Simulation summary

According to r2SCAN+rVV10, the (110) surface plane of tetragonal Rh-Co compound RhCo (I4_1/amd) (film thickness 6.4 Å) has a calculated E_gap of 0.00 eV.
At the HSE06+D3(BJ) level, a sheet of Hf2TaSe6 (C2/m) (1 layer) shows a calculated E_gap of 0.00 eV.
At the WC level, monoclinic Na2ScSbSe4 (P2/m) shows a calculated E_gap of 1.19 eV.
At the DFT-LDA level, a (010)-cut slab of Nb-Ru compound Nb3Ru (~9 Å thick ({110} of the parent cubic lattice)) shows a calculated E_gap of 0.00 eV.
At the HSE06 hybrid DFT level, the (010) surface plane of orthorhombic potassium thallium copper chloride (KTlCu2Cl4) (I222) (film thickness 11.0 Å) shows a calculated E_gap of 4.17 eV.
According to HSE06 hybrid DFT, monoclinic CdHgZn2Te3Se (Pm) has a calculated E_gap of 1.29 eV.
According to r2SCAN+rVV10, the (010) surface of Ni3AgSn3 (Cm) (10.2 Å film) has a calculated E_gap of 0.00 eV.
According to MS1, tetragonal barium yttrium tantalate has a calculated E_gap of 3.97 eV. In the lab, Ba2YTaO6 (Fm-3m) shows a band gap of 4.6 eV (powder, diffuse reflectance).